Simulation summary

Task: estimate the r2SCAN meta-GGA result for TiSiC2 (#160).
Answer: electron effective mass 0.82 m_0

Q: What does GGA-PBEsol give for K4HCl3 (#221)?
A: The electron effective mass is 0.96 m_0.

Q: What does GGA-PBEsol give for alane (#167) (at 20 gigapascals)?
A: The electron effective mass is 0.33 m_0.

Task: estimate the GGA-PBEsol result for Cd3ZnSe4 (#8).
Answer: electron effective mass 0.06 m_0

Q: What does LAK give for AlScN2 (#156) (under biaxial strain of -4.5% in the (0001) plane)?
A: The electron effective mass is 0.93 m_0.

Measurements on unstrained AlAs (F-43m) find an electron mass of 0.71 m_e (density-of-states, X minimum).
Q: What does WC give for zinc-blende aluminum arsenide (under biaxial strain of -2.4% in the (110) plane) (remark: doubtful: the result may have an error that comes from the set-up or the analysis)?
A: The electron effective mass is 0.31 m_0.

Task: estimate the GGA-PBE result for wurtzite AlN (P63mc).
Answer: electron effective mass 0.29 m_0

Q: What does GGA-PBEsol give for Ga2InCu3O6 (#12)?
A: The electron effective mass is 0.46 m_0.

Task: estimate the GGA-PBEsol result for zinc germanium nitride (#166).
Answer: electron effective mass 0.43 m_0

Q: What does GGA-PBEsol give for SnSi3C4 (P-43m)?
A: The electron effective mass is 0.60 m_0.

Q: What does GGA-PBE give for In3P2As (#119)?
A: The electron effective mass is 0.03 m_0.

Q: What does GGA-PBEsol give for boron subphosphide (#166) (under biaxial strain of -1.2% in the (0001) plane)?
A: The electron effective mass is 0.38 m_0.

Q: What does optB88-vdW give for NaNCO (#160) ((0001) in-plane biaxial strain of +2%, no out-of-plane cell relaxation)?
A: The electron effective mass is 0.65 m_0.

Task: estimate the SCAN result for rubidium azide (#123) (at 4 gigapascals).
Answer: electron effective mass 0.60 m_0

Q: What does GGA-PBE give for Na3LiH4 (Pm-3m)?
A: The electron effective mass is 0.64 m_0.

Task: estimate the GGA-PBEsol result for ScCuS2 (P3m1) (+0.8% uniaxial strain along [0001]).
Answer: electron effective mass 0.66 m_0

Task: estimate the PW91 result for perovskite potassium magnesium trifluoride (#221).
Answer: electron effective mass 0.52 m_0

Measurements on SiO2 (amorphous) find an electron mass of 0.5 m_e (film, tunnelling effective mass, thermally grown thin oxide, Fowler-Nordheim tunnelling).
Task: estimate the GGA-PBEsol result for beta-cristobalite silicon dioxide (#122).
Answer: electron effective mass 0.55 m_0

Task: estimate the PBE+D3(BJ) result for Zn2MgO3 (#119) ([001] axis strained uniaxially by +1.5%).
Answer: electron effective mass 0.23 m_0

Experimentally, unstrained SiC (3C, F-43m) has an electron mass of 0.32 m_e (conductivity).
Task: estimate the r2SCAN meta-GGA result for 3C-silicon carbide (#216) ([110] axis strained uniaxially by -2%).
Answer: electron effective mass 0.29 m_0

Experiment gives unstrained ZnO (P63mc) an electron mass of 0.24 mₑ.
Q: What does r2SCAN meta-GGA give for wurtzite zinc(II) oxide (under biaxial strain of -1% in the (0001) plane)?
A: The electron effective mass is 0.19 m_0.

Q: What does LAK give for cubic barium fluoride (#225) (at 10 gigapascals)?
A: The electron effective mass is 0.50 m_0.

Q: What does DFT-LDA give for LiBaAs (P-6m2) (at 0.5 GPa)?
A: The electron effective mass is 0.12 m_0.

Task: estimate the revTPSS result for AlGa2P2Sb (#119).
Answer: electron effective mass 0.12 m_0

Task: estimate the r2SCAN meta-GGA result for AlInN2 (#160) (under biaxial strain of -0.8% in the (0001) plane).
Answer: electron effective mass 0.17 m_0

Task: estimate the PW91 result for ZnMgSSe (#25) (under biaxial strain of +0.8% in the (010) plane).
Answer: electron effective mass 0.17 m_0

Task: estimate the LAK result for Mg2SiO4 (Fd-3m) (+2.4% uniaxial strain along [001], other dimensions held).
Answer: electron effective mass 0.39 m_0

Task: estimate the DFT-LDA result for GaAlScN3 (#156).
Answer: electron effective mass 0.46 m_0

Q: What does PBEsol+D3(BJ) give for AlGaSb2 (#115) (under biaxial strain of -1.2% in the (001) plane)?
A: The electron effective mass is 0.12 m_0.

When ZnS (cubic, F-43m) at ambient pressure is measured, the electron mass is 0.34 m_e.
Q: What does GGA-PBE give for zinc-blende ZnS (#216) (at 7.5 gigapascals)?
A: The electron effective mass is 0.19 m_0.

Task: estimate the GGA-PBE result for Ga2AlN3 (P3m1) (+3% biaxial strain in the (0001) plane, other dimensions held).
Answer: electron effective mass 0.16 m_0

Task: estimate the SCAN result for zinc silicon nitride (#156).
Answer: electron effective mass 0.26 m_0